r2SCAN0 run on Zn3In2S6 (P3m1) finished: energy of formation = -0.89 eV/atom
RPBE run on K2Mo3O10 (C2/c, No. 15) (remark: it relaxed far from the starting structure) finished: energy of formation = -2.00 eV/atom
HSEsol run on Heusler Ni2TiGa (Fm-3m) finished: energy of formation = -0.61 eV/atom; vs lab value: formation enthalpy -170 kJ/mol (298 K, direct reaction calorimetry)
PBE+D3 run on Cu2MnAl Heusler alloy (Fm-3m) finished: energy of formation = -0.11 eV/atom
PBE+U run on KV2O4(IO3)3 (Ima2, No. 46) finished: energy of formation = -1.41 eV/atom
HSE06+D3 run on Bi2O2Se (I4/mmm, No. 139) finished: energy of formation = -1.01 eV/atom; vs lab value: formation enthalpy -437.7 kJ/mol, or -0.9072 eV/atom (298 K, temperature dependence of measured decomposition pressure)
PBE+D3 run on rock-salt LaTe (Fm-3m, No. 225) finished: energy of formation = -1.60 eV/atom; vs lab value: formation enthalpy -279.2 kJ/mol (298 K, Knudsen effusion mass spectrometry)
revPBE run on laurite (RuS2) finished: energy of formation = -0.45 eV/atom; vs lab value: formation enthalpy -47 kcal/mol (298 K)